At the PET-OMat-S (machine-learned potential) level, La2CoSiGe (space group Cm) (-1.6% uniaxial strain along [100]) shows a volume of 22.6 Å3/atom.
At the r²SCANh level, hexagonal RbY<sub>2</sub>TlSe<sub>4</sub> (space group P-6m2) ((11-20)-plane biaxial strain: +1%) shows a calculated lowest direct bandgap of 3.584 eV.
According to r2SCAN, TiBi2ScO6 (space group R3) (remark: doubtful: a missing or small moment may come from starting with too little spin, or none) has a mean density of states in a window of roughly ±0.2 eV centred on E<sub>F</sub> of 0.208 states/eV per atom.
At the r2SCAN level, B1 NpS shows a volume of 21.7 Å3/atom.
According to HSE06, monoclinic Ag<sub>2</sub>CaI<sub>4</sub> (space group C2/m) has a calculated lowest direct bandgap of 3.330 eV.
According to PBEsol, orthorhombic SbAl<sub>4</sub>PAs<sub>4</sub> (space group Imm2) (at 2 gigapascals) has a mean density of states in a window of roughly ±0.2 eV centred on E<sub>F</sub> of 0.286 states/eV per atom.
According to MACE-MPA-0 (machine-learned potential), GeTe2 (space group P41212) (remark: doubtful: it relaxed to a cell whose proportions differ from the given one's by over 8%) has a volume of 32.9 Å3/atom.
At the HSE06+D3(BJ) level, monoclinic HfZr<sub>2</sub>TiTe<sub>8</sub> (space group P2/m) shows a formation enthalpy of -0.97 eV per atom.
In experiments on TiCo2Al (Fm-3m), the saturation moment per atom is 0.185 μB. According to WC, Heusler TiCo2Al (space group Fm-3m) has a magnetization M of 0.25 μ_B/atom.
According to HSE06, tetragonal SrMnGe (space group P4/nmm) (remark: doubtful: it includes the strain energy of another functional's geometry) has a formation enthalpy of -0.20 eV per atom.
At the HSE06 level, orthorhombic YRu<sub>2</sub>BP (space group Cmcm) shows a formation enthalpy of -0.87 eV per atom.
According to PBEsol, cubic Cs<sub>2</sub>TaBr<sub>6</sub> (space group Fm-3m) has a bulk modulus B<sub>0</sub> of 12 GPa.
According to PBEsol, monoclinic Ca<sub>2</sub>IrGaO<sub>6</sub> (space group C2/m) has a volume of 11.2 Å3/atom.
According to r2SCAN, tetragonal Hf<sub>9</sub>Ni<sub>11</sub> (space group I4/m) (at 6 gigapascals) has a mean density of states in a window of roughly ±0.4 eV centred on E<sub>F</sub> of 0.599 states/eV per atom.
According to LDA, Pb2FeTaO6 (space group P4/mmm) (remark: not the ground state; doubtful: it includes the strain energy of another functional's geometry) has a formation enthalpy of -2.15 eV per atom.
At the PBEsol level, cubic NbCu<sub>7</sub> (space group Fm-3m) shows a bulk modulus B<sub>0</sub> of 160 GPa.